Calculated properties

sulvanite-type copper vanadium selenide(100) surface | DFT (r2SCAN) (remark: may be polar) | surface energy 0.6 J/m2
MgSc2S3 (space group C2/m), spin-orbit: if heavy | DFT (r2SCAN) | phonon-limited resistivity at 300 K along the best direction in r2SCAN, with any correction for spin-orbit coupling 44.18 μΩ cm | ratio of the highest to the lowest resistivity by direction in r2SCAN, with any correction for spin-orbit coupling 1.45 | phonon-limited resistivity at 77 K by Ziman's formula in r2SCAN, with any correction for spin-orbit coupling 7.88 μΩ cm | rise of the phonon-limited resistivity with temperature at 300 K 0.364 % per K | Drude lifetime of the electrons at 300 K in r2SCAN, with any correction for spin-orbit coupling 6.2 fs | plasma energy in r2SCAN, with any correction for spin-orbit coupling 3.98 eV
ZnIn2GeN4 (space group Pmn21), temperature: 300 | DFT (r2SCAN) | lattice thermal conductivity in its best direction at 300 K by the Boltzmann equation in r2SCAN 36.83 W/(m K) | mean lattice thermal conductivity with one isotope of each element at 300 K by the Boltzmann equation in r2SCAN 34.59 W/(m K) | share of the heat-carrying phonons' scattering that is by four-phonon collisions at 300 K by the Boltzmann equation in r2SCAN 4.0 % | free path beyond which half of the heat is carried at 300 K by the Boltzmann equation in r2SCAN 259.8 nm | lattice thermal conductivity along a at 300 K by the Boltzmann equation in r2SCAN 32.15 W/(m K) | lattice thermal conductivity along b at 300 K by the Boltzmann equation in r2SCAN 31.81 W/(m K)
K2TcBr6 (space group Fm-3m) | hybrid DFT (HSE06) | calculated band gap 2.5 eV
cadmium cyanamide (space group R-3m) | DFT (r2SCAN) | volume 13 Å³/atom; vs experiment: volume 13.10 Å³/atom (diffraction)
Sc3Ni2Al4 (space group P-6) | isotropic Eliashberg theory in r2SCAN | superconducting temperature by isotropic Eliashberg theory 0.0 K
Tc8Co(211) surface (space group I4/mmm) | DFT (r2SCAN) | surface energy 2.0 J/m2
Li2TeO4 (space group P4122), (100) surface | DFT (r2SCAN) | surface energy 0.6 J/m2